compound, space group, system, functional, remark, result, measured
WMoO6, R3m, at 6 GPa, PBEsol, -, frequency of the lowest Γ-point optical mode (negative values denote imaginary frequencies) -97.83 1/cm, -
Ag1 Bi4 Ni1, P4/mmm, -, HSE06, -, formation energy 0.05 eV per atom, -
Mo5 Ta1, Cmmm, at a pressure of 10 GPa, PBEsol, -, D(E) averaged from about 0.2 eV below to about 0.2 eV above EF 0.495 states/eV per atom, -
β-Ti3Au, -, -, r2SCAN-L, -, atomic volume 16.6 Å³ per atom, volume 16.54 Å³/atom (diffraction)
NbSi3C3Sn, Pm, -, rSCAN, doubtful: it includes the strain energy of another functional's geometry, formation energy 0.42 eV per atom, -
Pb1 Se5 Sn4, I4/m, at a pressure of 2 GPa, r²SCAN, -, frequency of the lowest Γ-point optical mode (negative values denote imaginary frequencies) -32.20 1/cm, -
Cd2 Se3 Zn1, P3m1, "uniaxial strain ∥ [0001]: -3%, transverse dimensions constant", PET-OMAD-S (machine-learned potential), -, E(ε) − E(0) 6.974 meV atom⁻¹; axial stress under uniaxial loading (tensile positive) -2.875 GPa, -
N1 Nb1 O2 Sr1, I4cm, -, HSE06, -, calculated smallest direct gap 2.947 eV, "N1 Nb1 O2 Sr1 (perovskite, I4/mcm): band gap 1.8 eV (powder, UV-vis diffuse reflectance spectroscopy)"
Co3 Pd1 Si4, R3, -, PET-OMat-S (machine-learned potential), -, frequency of the lowest Γ-point optical mode (negative values denote imaginary frequencies) 128.8 1/cm, -
Al1 Bi1 In1 Sb1, Pmm2, "-2.4% (010) biaxial strain, out-of-plane dimension fixed", PBE0, "doubtful: the run may have ended in a false, metastable or unconverged electronic or spin state", calculated smallest direct gap 0.178 eV, -
Br1 Cl2 P1, P1, -, LDA, -, atomic volume 26.8 Å³ per atom, -
Al1 Ta1 Zr4, Amm2, -, HSE06, -, polycrystalline transverse sound velocity 2.030 km/s; θD from the mean sound velocity 247.3 K, -
Hf2 N1 Zr1, Cmmm, uniaxially strained by -1.2% along [010], r²SCAN, -, atomic volume 17.5 Å³ per atom, -
titanite-type CaGe2O5, C2/c, -, RS-DDH, -, calculated band gap Eg 5.65 eV, -
Ni2 Pd1 S4, Cmmm, -, r²SCAN, -, frequency of the lowest Γ-point optical mode (negative values denote imaginary frequencies) 85.82 1/cm, -
Ir4S3OCl4, P3m1, -, r2SCAN+D3(BJ), -, formation energy -0.54 eV per atom, -
Al3PSb2, P3m1, +0.8% uniaxial strain along [0001], r²SCAN, -, "frequency of the lowest Γ-point optical mode (negative values denote imaginary frequencies) 38.99 1/cm; κl,avg (300 K) 24.79 W/mK; basal-plane (⊥ c) lattice thermal conductivity at room temperature 28.52 W/mK; lattice thermal conductivity (κxx + κyy + κzz)/3 at room temperature with one isotope per element 25.28 W/mK", -
C15 ZrCr2, Fd-3m, -, HSE06, without LO-TO splitting, highest Γ-point phonon frequency 323 1/cm, -
Au2 Ga2 Ge1 O6, C2/m, at a pressure of 9 GPa, optPBE-vdW, -, calculated band gap Eg 0.27 eV, -
2H-SiC, -, under +6.75% shear between [11-20] and [1-100], r²SCAN, -, average nearest-neighbour interatomic distance 1.862 Å; minimum first-shell coordination distance d_min of Si 1.862 Å; distance from silicon to the furthest atom in its first coordination sphere 1.908 Å, -
Cd4 Se5 Sn1, I-4, +2% equibiaxial strain in (001), PET-MAD-S 1.6 (machine-learned potential), -, E(ε) − E(0) 2.030 meV atom⁻¹; mean in-plane stress σ∥ (positive = tensile) 0.506 GPa, -
Lu1 Mg3 Y2, P4/mmm, -, PBEsol, without LO-TO splitting, highest Γ-point phonon frequency 228 1/cm, -
Y3Au3Ag3Al2Ga, Imm2, +2.4% uniaxial strain along [001], PBEsol, -, lattice constant a 4.701 Å; lattice constant b 14.13 Å; c-axis length 6.914 Å; density 9.438 g/cc; average nearest-neighbour interatomic distance 2.854 Å; minimum first-shell coordination distance d_min of Ag 2.839 Å, -
Ca1 Cl2 I2 Rb2, I4/mmm, -1% equibiaxial strain in (001), PBEsol, without LO-TO splitting, highest Γ-point phonon frequency 298 1/cm, -
ZrPtCu2, P4/mmm, -, PBEsol, -, D(E) averaged from about 0.2 eV below to about 0.2 eV above EF 1.093 states/eV per atom, -
LaNb2Al4, I4/mmm, -, MACE-MPA-0 (machine-learned potential), -, formation energy -0.39 eV per atom, -
Al1 Ga1 N2, P3m1, -, r²SCAN, -, atomic volume 10.9 Å³ per atom, -
SrSc2ZrO6, P-3m1, -, PBEsol, -, optical anisotropy Δn (ne − no) 0.068, -
Hg5S4Se, I4/mmm, on the lattice of Pb5S4Se, AM05, -, D(E) averaged from about 0.2 eV below to about 0.2 eV above EF 0.692 states/eV per atom, -
F, Fmmm, at 2 GPa, r2SCAN+D3(BJ), -, frequency of the lowest Γ-point optical mode (negative values denote imaginary frequencies) -81.04 1/cm, -
In2Au3As5, R3m, on the lattice of In2Au3Sb5, HSE06, -, D(E) averaged from about 0.2 eV below to about 0.2 eV above EF 0.565 states/eV per atom, -
Ir1 O4 Pd1, Cmmm, +2.25% equibiaxial strain in (001), M06-SX, -, calculated band gap Eg 0.00 eV, -